Calculated properties

crystal, space group, system, method, remark, highest zone-center phonon frequency [cm-1], measured
TaMoAsP, Imm2, -, PET-OMat-S (machine-learned potential), without LO-TO splitting, 368, -
BiInCl₆, "R-3, no. 148", -, GGA-PBEsol, without LO-TO splitting, 293, -
Ta₅W₂, "C2/m, no. 12", -, MACE-MPA-0 (machine-learned potential), without LO-TO splitting, 168, -
NiZn₂Al, "P6₃/mmc, no. 194", -, PET-OMat-S (machine-learned potential), without LO-TO splitting, 340, -
PdAu₅Ag₄, "Cmmm, no. 65", -, GGA-PBEsol, without LO-TO splitting, 179, -
TiFe₂Al, "P4/mmm, no. 123", -, vdW-DF2, without LO-TO splitting, 338, -
Ga₄AsBi₃, "P-43m, no. 215", -, LDA, without LO-TO splitting, 220, -
Ba₃Y₂MoO₉, "P-3m1, no. 164", -, PET-OMat-S (machine-learned potential), without LO-TO splitting, 744, -
CoNi₂, "Cmcm, no. 63", -, EAM (force field), without LO-TO splitting, 319, -
Fe₃IrN, "Pm-3m, no. 221", -, PET-OMat-S (machine-learned potential), without LO-TO splitting, 521, -
Zr₄N₂O₅, "I4cm, no. 108", +1% biaxial strain in the (110) plane, GGA-PBEsol, without LO-TO splitting, 744, -
In₄Al₂SbAs₅, "P3m1, no. 156", -, GAM, without LO-TO splitting, 313, -
NaGaO₂, "P6₃/mmc, no. 194", -, MACE-MPA-0 (machine-learned potential), without LO-TO splitting, 644, -
SrLiSeF, "P4/nmm, no. 129", -, GGA-PBEsol, without LO-TO splitting, 426, -
CoPtPb₈, "C222, no. 21", -, PET-OMat-S (machine-learned potential), without LO-TO splitting, 138, -
ordered HgGe₀.₅Si₀.₅As₂, "Fmm2, no. 42", -, PET-OMat-S (machine-learned potential), without LO-TO splitting, 334, -
C₁₈H₁₂N₂O₂, "C2, no. 5", at 4 GPa, PET-OMat-S+D3(BJ) (machine-learned potential), without LO-TO splitting, 3209, -
Ag₂CuIn₂, "C2/m, no. 12", -, PET-OMat-S (machine-learned potential), without LO-TO splitting, 170, -
ScAlO3, P21/m, -, MACE-MPA-0 (machine-learned potential), without LO-TO splitting, 743, -
ordered Al₀.₂₅Ga₀.₇₅Te₀.₇₅Se₀.₂₅, "Cm, no. 8", -, MACE-MPA-0+D3(BJ) (machine-learned potential), without LO-TO splitting, 335, -
C₅₂H₆₂Si₂, "P-1, no. 2", at 1.5 GPa, r²SCAN+D3(BJ), without LO-TO splitting, 3256, -
Pd₅GeP, "P4/mmm, no. 123", -, PET-OMAD-S (machine-learned potential), without LO-TO splitting, 334, -
Sr₄Al₅Cd, "Amm2, no. 38", -, GGA-PBEsol, without LO-TO splitting, 307, -
tetragonal CsO₂, "I4/mmm, no. 139", "+2.4% biaxial strain in the (001) plane, other dimensions held", PET-OMat-S (machine-learned potential), without LO-TO splitting, 1155, "unstrained CsO2 (I4/mmm): highest zone-centre phonon = 1134 cm⁻¹ (powder, 295 K, Raman)"
PtAgIr₆, "P4/mmm, no. 123", -, GGA-PBEsol, without LO-TO splitting, 210, -
C₄Cl₃CoO₄Sn, "R3, no. 146", -, MACE-MPA-0+D3(BJ) (machine-learned potential), without LO-TO splitting, 2088, -
CoNi₂Cu₂Al₅, "P4mm, no. 99", -, HSE, without LO-TO splitting, 378, -
Hf2Zn3Al3, Pmmm, -, PET-MAD-S 1.6 (machine-learned potential), without LO-TO splitting, 336, -
NpN, "P6₃mc, no. 186", -, GGA-PBEsol, without LO-TO splitting, 372, -
CoNiHf3Si4, Cm, -, PET-OMat-S (machine-learned potential), without LO-TO splitting, 438, -
TaCoAl, "P-62m, no. 189", -, SevenNet-l3i5 (machine-learned potential), without LO-TO splitting, 385, -
Fe₃Pt₂Ni₃, "R3m, no. 160", -, EAM (force field), without LO-TO splitting, 289, -